Computed values

Within r2SCAN meta-GGA, Ti2WPd (P4/mmm) is found to have a volume-normalized absorption cross section of a small nanosphere in water (400–700 nm) of 12 μm²/μm³ and a volume-normalized absorption cross section of a small nanosphere in water (700–1350 nm) of 3.7 μm²/μm³.
MoWFe2Ba4O12 (C2, monoclinic) was studied in r2SCAN+U, where its theoretical band gap E_g equals 1.24 eV.
Within r2SCAN meta-GGA, InAuAg (I4mm, tetragonal) is found to have an imaginary part of the dielectric constant due to interband transitions at 0.5 eV of 23, an imaginary part of the dielectric constant due to interband transitions at 0.75 eV of 49, an imaginary part of the dielectric constant due to interband transitions at 1 eV of 41, an imaginary part of the dielectric constant due to interband transitions at 1.25 eV of 26, an imaginary part of the dielectric constant due to interband transitions at 1.5 eV of 17 and an imaginary part of the dielectric constant due to interband transitions at 2 eV of 9.3.
K2WBr2Cl4 (I4/m) was studied in HSE06 hybrid DFT, where its theoretical band gap E_g equals 1.51 eV.
InSr2LiBr6 (R3, rhombohedral) was studied in r2SCAN+rVV10, where its hull distance equals 81 meV per atom, its atomisation energy per atom equals 3.58 eV per atom and its ρ equals 3.81 g/cm3.
Within r2SCAN+rVV10 shifted to the HSE06 gap, Cd3TlCl7 (C2/m, monoclinic) is found to have a n (λ = 589 nm, E at 25° to a) of 1.97, a refractive index at 12° from [001] at a wavelength of 589 nm of 2.02 and a real part of the refractive index for E ∥ b at 589 nm of 2.03.
GaZn8Mg3 (R3m, rhombohedral) was studied in r2SCAN meta-GGA, where its ħω_p (intraband, unscreened) equals 5.94 eV, its lowest plasmon energy ħω_pl equals 12.20 eV, its quasi-static Q_LSPR (−ε_1/ε_2) at 633 nm equals 1.2, its solar absorptance α_s (opaque) equals 17 %, its VLT (10 nm film) equals 11 % and its hyperbolic bandwidth equals 0.00 eV.
C22H15ClN2 (P-1, triclinic) was studied in r2SCAN+rVV10 shifted to the HSE06 gap, where its static index of refraction (electronic only) equals 1.89, its high-frequency dielectric constant ε_∞ equals 3.55, its index of refraction n for 589 nm light equals 1.97, its zero-frequency electronic birefringence Δn(0) equals 0.256, its optical anisotropy Δn (589 nm) equals 0.327 and its constringence equals 12.
Measurements on KF (Fm-3m) find a volume of 19.11 Å³/atom (diffraction). B2 potassium fluoride was studied in r2SCAN meta-GGA, where its average volume per atom equals 16.1 Å³/atom.
Within r2SCAN+rVV10, Bi2RhHo6 (P-62m, hexagonal) (remark: metallic, and in good metals electrons carry most of the heat) is found to have a bulk-to-shear modulus ratio of 2.04, a speed of sound (longitudinal) of 3.30 km/s, a shear-wave speed c_s of 1.80 km/s, a mean acoustic wave velocity of 2.00 km/s, a θ_Debye of 199 K and a minimum lattice thermal conductivity κ_min of 0.43 W/(m K).
In4PtMg (Cmcm, orthorhombic) was studied in r2SCAN meta-GGA, where its volume-normalized absorption cross section of a small nanosphere in water (400–700 nm) equals 10 μm²/μm³ and its volume-normalized absorption cross section of a small nanosphere in water (700–1350 nm) equals 3.0 μm²/μm³.
C8H5FeNO2 (P212121, orthorhombic) was studied in r2SCAN+rVV10, where its formation energy per atom equals -0.14 eV per atom.
Within r2SCAN meta-GGA, RhGaInS4 (Imma, orthorhombic) is found to have an imaginary part of the dielectric constant due to interband transitions at 0.5 eV of 13, an imaginary part of the dielectric constant due to interband transitions at 0.75 eV of 11, an imaginary part of the dielectric constant due to interband transitions at 1 eV of 12, an imaginary part of the dielectric constant due to interband transitions at 1.25 eV of 8.1, an imaginary part of the dielectric constant due to interband transitions at 1.5 eV of 4.2 and an imaginary part of the dielectric constant due to interband transitions at 2 eV of 3.5.
Within r2SCAN meta-GGA, MgAgZnAl (F-43m) is found to have an Ag 4d PDOS per atom integrated over occupied states of 9.8, a DOS-weighted average of E − E_F over occupied Ag 4d states of -6.07 eV, a Zn 3d PDOS per atom integrated over occupied states of 10, a DOS-weighted average of E − E_F over occupied Zn 3d states of -8.14 eV, an Al 3p PDOS per atom integrated over occupied states of 3.4 and a DOS-weighted average of E − E_F over occupied Al 3p states of -3.64 eV.
Within r2SCAN+rVV10, SeF4 (selenium tetrafluoride) (P212121, orthorhombic) is found to have an electron effective mass m_n* (density of states) of 5.7 m0, a conduction-band effective DOS at room temperature of 3.4e+20 per cm³, an energy separation to the next conduction band of 0.00 eV, an effective mass of holes of 2.2 m0, a hole DOS mass m_dh of 2.3 m0 and an effective density of states in the valence band at room temperature of 8.9e+19 per cm³.
Within r2SCAN meta-GGA, ThLiF5 (I41/a, tetragonal) is found to have a hull distance of 0.0 meV per atom, an atomisation energy per atom of 5.80 eV per atom, a ρ of 5.89 g/cm3 and a heat of formation with spin-orbit effects included of -4.097 eV per atom.